DFT results

With DFT-r2SCAN, we obtain for a sheet of MnBr2 (+1% biaxial strain in its plane) a magnetic moment per atom of 1.67 Bohr magnetons per atom. With HSEsol, we obtain for LaY<sub>2</sub>TiO<sub>6</sub> (P3m1) a magnetic moment per atom of 0.10 Bohr magnetons per atom. With DFT-PBEsol, we obtain for W<sub>2</sub>RhCo<sub>5</sub> (Amm2) (under biaxial strain of +3% in the (100) plane) a magnetic moment per atom of 0.19 Bohr magnetons per atom. Calculations on SrAsFeMnO<sub>6</sub> (R3) with MS2 yield a magnetic moment per atom of 0.20 Bohr magnetons per atom. Calculations on NiFe (R-3m) ([0001] axis strained uniaxially by +0.5%) with DFT-PBEsol yield a magnetic moment per atom of 1.57 Bohr magnetons per atom. In the lab, unstrained NiFe (alloy, Fm-3m) shows a saturation moment per atom of 1.64 μB (magnetic induction). Calculations on Na4FeGaO5 (Cmcm) with PBE+U yield a magnetic moment per atom of 0.00 Bohr magnetons per atom. Calculations on CsRbCrF6 (Cmcm) with PBE+U yield a magnetic moment per atom of 0.22 Bohr magnetons per atom. With DFT-PBE, we obtain for Fe<sub>3</sub>Cd<sub>9</sub>Si (P6<sub>3</sub>/mmc) a magnetic moment per atom of 0.00 Bohr magnetons per atom.